First-principles data

Measurements on Mg0.2Zn0.8O (wurtzite, P63mc) find a band gap of 3.58 eV (film, 300 K, UV-Vis transmittance and reflectance).
Q: What does r²SCAN give for a neutral Mg-on-Zn antisite in MgZn4O5 [I-4] (40-atom cell)?
A: The theoretical widest DOS gap near the Fermi level EF is 1.799 eV and the theoretical highest occupied to lowest unoccupied eigenvalue gap is 1.799 eV.

Task: estimate the HSE06@PBE result for ZnMg7O8 [P2/m].
Answer: theoretical widest DOS gap near the Fermi level EF 5.482 eV and theoretical highest occupied to lowest unoccupied eigenvalue gap 5.482 eV

When undoped ZnS (8H, P63mc) is measured, the band gap is 3.83 eV.
Q: What does HSE06@PBE give for selenium replacing sulfur (site 2 of 4) in 8H-zinc sulfide (1 out of 24)?
A: The theoretical widest DOS gap near the Fermi level EF is 3.342 eV and the theoretical highest occupied to lowest unoccupied eigenvalue gap is 3.342 eV.

Task: estimate the RPBE result for a neutral S vacancy (next to 1 Hf and 2 Sn) in HfSnS4 [Imma] (24-atom cell).
Answer: theoretical widest DOS gap near the Fermi level EF 0.382 eV and theoretical highest occupied to lowest unoccupied eigenvalue gap 0.382 eV